DFT results

formula; symmetry; case; expt.; theory; remark; result
Yb2RbTlS2Se2; #160; -1.2% biaxial strain in the (0001) plane; -; DFT-PBEsol; -; strain normal to the (0001) plane 1.104 %
MoSeS; #187; -; -; GFN1-xTB (tight binding); doubtful: it relaxed to a cell whose proportions differ from the given one's by over 8%; volume 19.1 Å³/atom
HfZnO3; #155; +2.25% uniaxial strain along [0001]; -; SevenNet-l3i5 (machine-learned potential); -; "energy relative to the unstrained cell 2.892 meV/atom; uniaxial stress, positive in tension 3.415 GPa"
γ'-MoC; -; on the lattice of MoN; -; DFT-PBE; doubtful; density of states at the Fermi level 0.333 states/eV per atom
Ba2BiTaS6; R-3; -; -; HSE06@PBE; -; calculated band gap 1.66 eV
ZrVP; #62; -1.5% biaxial strain in the (100) plane; unstrained ZrVP (Pnma): volume 15.39 Å³/atom (diffraction); DFT (r2SCAN); -; volume 15.0 Å³/atom
PdNiSi; #216; -; -; MACE-MPA-0 (machine-learned potential); -; "elastic constant C11 141.6 GPa; elastic constant C12 128.1 GPa; elastic constant C44 -29.45 GPa"
rutile IrO2; -; +1.5% biaxial strain in the (001) plane, other dimensions held; -; vdW-DF-C09; -; "density of states within about 0.2 eV of the Fermi level 0.500 states/eV per atom; energy relative to the unstrained cell 9.191 meV/atom; mean in-plane stress, positive in tension 8.539 GPa"
ordered Cd0.5Zn0.5S; #156; -; -; HSE06@PBE; -; calculated smallest direct gap 2.215 eV
Sr2SnGeF8; P4mm; on the lattice of Ba2SnGeF8; -; rVV10; -; electron effective mass 0.80 m_e
NaNiSe2; #15; -; -; DFT-PBE; -; density of states within about 0.2 eV of the Fermi level 0.665 states/eV per atom
K2PtC2; #164; -; highest zone-centre phonon 1840 cm⁻¹ (powder, Raman); DFT-PBE; without LO-TO splitting; highest zone-center phonon 1782 cm-1
GdTlMo2O8; #126; -; -; PBE+U; -; calculated gap between filled and empty bands at the mesh's k-points, which can be wider than the band gap (0 if under 0.1 eV) 3.77 eV
Pb3HfZrTiO9; #156; +2% biaxial strain in the (0001) plane; -; PET-MAD-S 1.6 (machine-learned potential); -; "energy relative to the unstrained cell 9.807 meV/atom; mean in-plane stress, positive in tension 5.575 GPa"
ordered W0.75Mo0.25S2; #25; -3.6% biaxial strain in the (010) plane, other dimensions held; W0.75Mo0.25S2 (alloy, P63/mmc): band gap 2.27 eV (1 layer, 300 K, scanning tunnelling spectroscopy); GW (G0W0 from PBE); -; calculated smallest direct gap 1.546 eV
CaTi2O5; #63; -; -; SevenNet-l3i5 (machine-learned potential); -; volume 15.3 Å³/atom